Q: What does DFT (PBEsol) give for SnGe$_{4}$Si in #156 (remark: without LO-TO splitting)?
A: The highest optical phonon frequency at Γ is 379 cm^-1.

Q: What does HSE06+BSE give for Sr$_{2}$SiF$_{8}$ in #12 (+2% uniaxial deformation along [001])?
A: The refractive index at λ = 589 nm from the Bethe–Salpeter equation is 1.495.

Q: What does DFT (PBEsol) give for Mg2AgGaTe4 in I-42m (+3% uniaxial strain along [001])?
A: The volume per atom is 31.8 Å3/atom.

Q: What does OFR2 give for GaFe$_{7}$ in #139 ((110) in-plane biaxial strain of +3%, no out-of-plane cell relaxation)?
A: The net magnetic moment μ is 2.16 μB/atom.

Q: What does DFT (r2SCAN) give for Al$_{7}$Ti in #225?
A: The a-axis length is 7.979 Å, the mass per unit volume is 3.096 g/cm^3 and the average nearest-neighbour interatomic distance is 2.821 Å.

Q: What does HSE06+D3(BJ) give for N in #15 (+2% strain along the [001] axis, no transverse cell relaxation)?
A: The computed smallest direct gap is 9.719 eV.
In the lab, N2 (Pa-3) shows an optical gap of 8.5 eV (film, 6 K, VUV absorption).

Q: What does hybrid DFT (HSE06) give for Rb2AuH5 in I4mm (+2.4% biaxial strain in the (001) plane)?
A: The computed energy band gap is 2.62 eV.

Q: What does DFT (PBEsol) give for HfTiSe4 in P2/m (remark: doubtful: it includes the strain energy of another functional's geometry)?
A: The E$_{form}$ is -1.24 eV per atom.

Q: What does DFT (LDA) give for Zr$_{2}$C in #164?
A: The electronic density of states near the Fermi level (within about 0.2 eV) is 0.739 states/eV per atom and the mean Fermi speed is 2.839 10⁵ m/s.

Task: estimate the DFT (PBEsol) result for ZnYSi in #109 (at the lattice parameters of LaZnSi).
Answer: resistivity ρ at 300 K 36.9 μΩ-cm

Task: estimate the HISS result for Ti$_{2}$SiGeO$_{8}$ in #119 (remark: without LO-TO splitting).
Answer: highest optical phonon frequency at Γ 1022 cm^-1

Task: estimate the hybrid DFT (HSE06) result for Al$_{3}$ZnHf$_{2}$ in #166.
Answer: E$_{form}$ -0.47 eV per atom

Q: What does DFT (r2SCAN) give for IrAsTe in #31 (remark: doubtful: two programs disagree under PBEsol)?
A: The E$_{form}$ is -0.50 eV per atom.

Task: estimate the BEEF-vdW result for Mo$_{2}$Ti in #65.
Answer: volume per atom 15.9 Å3/atom

Task: estimate the DFT (PBEsol) result for Y$_{2}$SrF$_{8}$ in #12.
Answer: bulk modulus B 87 GPa

Q: What does GFN1-xTB (tight binding) give for TiS2 in P42/mnm (at 4 GPa) (remark: doubtful: it relaxed to a cell whose proportions differ from the given one's by over 8%; without LO-TO splitting)?
A: The highest optical phonon frequency at Γ is 405 cm^-1.

Q: What does DFT (PBEsol) give for Sr2Pt2Sn in Immm?
A: The longitudinal sound speed in the polycrystalline material is 3.609 km s⁻¹, the v$_{t}$ (polycrystal) is 1.890 km s⁻¹ and the θ$_{D}$ from the mean sound velocity is 217.0 K.

Task: estimate the DFT (PBEsol) result for LuPd in Cmcm.
Answer: volume per atom 20.3 Å3/atom
Experimentally, LuPd (Pm-3m) has a volume of 19.91 Å³/atom (diffraction).

Q: What does DD-RSH-CAM give for PbCsI$_{3}$ in #167?
A: The computed energy band gap is 2.60 eV.

Task: estimate the optB88-vdW result for ZnPt$_{2}$Ir in #123.
Answer: E$_{form}$ -0.23 eV per atom

Task: estimate the MACE-MPA-0 (machine-learned potential) result for AuMg4 in I4/mmm.
Answer: volume per atom 20.6 Å3/atom

Task: estimate the DFT (PBEsol) result for AlFe$_{3}$V$_{2}$ in #123.
Answer: electronic density of states near the Fermi level (within about 0.4 eV) 0.889 states/eV per atom, spin polarization around the Fermi energy 31.10 % and maximum local spin moment 0.863 μ_B

Q: What does BEEF-vdW give for In$_{2}$HgCu$_{2}$S$_{5}$ in #8?
A: The volume per atom is 23.4 Å3/atom.

Task: estimate the rev-vdW-DF2 result for Ag2HgSiSTe3 in Cm.
Answer: E$_{form}$ -0.12 eV per atom

Task: estimate the PBEsol+DMFT result for Pb2CuAuO4 in P4/mmm, No. 123 (on the lattice of Ba2CuAuO4) (remark: doubtful: the run may have ended in a false, metastable or unconverged electronic or spin state).
Answer: largest long-lived d-shell local moment in the paramagnetic state 0.021 μ_B, largest instantaneous d-shell moment m$_{inst}$ 0.402 μ_B and QP mass enhancement 1.002

Q: What does r2SCAN+SOC give for YAgZn2 in Fm-3m?
A: The E$_{form}$ is -0.30 eV per atom.

Q: What does DFT (r2SCAN) give for Au$_{2}$KCs$_{3}$AsP in #6 (+2% (001) biaxial strain)?
A: The volume per atom is 35.2 Å3/atom.

Task: estimate the DFT (PBEsol) result for Ru$_{3}$Nb$_{2}$Mo in #123.
Answer: volume per atom 15.1 Å3/atom

Task: estimate the rSCAN result for PtRh in #123.
Answer: E$_{form}$ -0.01 eV per atom

Task: estimate the DFT (r2SCAN) result for Ga$_{4}$N$_{3}$Sb in #156.
Answer: volume per atom 15.6 Å3/atom

Task: estimate the GFN1-xTB (tight binding) result for w-BN (-2.4% uniaxial deformation along [1$\bar{1}$00]).
Answer: volume per atom 5.8 Å3/atom
In the lab, unstrained BN (F-43m) shows a volume of 5.91 Å³/atom (diffraction).

Task: estimate the MVS result for Rh$_{3}$Ru in #194.
Answer: computed energy band gap 0.00 eV